Benchmark for C-type Sc2O3

Shear modulus
- calculated, PBE0: 89.4 GPa
- calculated, revPBE: 77.5 GPa
- calculated, PBE+D3: 81.4 GPa
- calculated, optB88-vdW: 81.9 GPa
- calculated, r2SCAN0: 93.3 GPa
- calculated, HSE06: 89.3 GPa
- calculated, LDA: 87.6 GPa
- calculated, vdW-DF3-opt2: 82.6 GPa
- calculated, PBEsol: 83.3 GPa
- calculated, B3LYP: 87.4 GPa
- calculated, optB86b-vdW: 81.8 GPa
- calculated, r2SCAN: 87 GPa
- calculated, rev-vdW-DF2: 82 GPa
- calculated, PBE: 80 GPa
- experiment: 90.5 GPa (on a polycrystal)
- experiment: 90.52 GPa (sonic resonance)

Static dielectric constant
- calculated, r2SCANh: 14.7
- calculated, B3LYP: 15.7
- calculated, BLYP: 18.8
- calculated, PBE: 18
- calculated, LDA: 15.7
- calculated, PBE+D3: 16.9
- calculated, r2SCAN0: 13.6
- calculated, PBEsol: 16.6
- calculated, HSE06: 14.7
- calculated, r2SCAN+rVV10: 15.2
- calculated, PBE0: 14.7
- calculated, r2SCAN: 15.6
- calculated, revPBE+D3: 16.9
- calculated, r2SCAN+D4: 15.3
- experiment: 14.5

Young's modulus
- calculated, PBE0: 231 GPa
- calculated, revPBE: 200 GPa
- calculated, r2SCAN0: 241 GPa
- calculated, r2SCANh: 231 GPa
- calculated, r2SCAN: 225 GPa
- calculated, HSE06+D3: 236 GPa
- calculated, HSE06: 230 GPa
- calculated, PBEsol: 216 GPa
- calculated, B3LYP: 225 GPa
- calculated, r2SCAN+rVV10: 226 GPa
- calculated, LDA: 228 GPa
- calculated, PBE+D3: 211 GPa
- calculated, optB86b-vdW: 212 GPa
- calculated, PBE: 207 GPa
- experiment: 227.6 GPa (sonic resonance)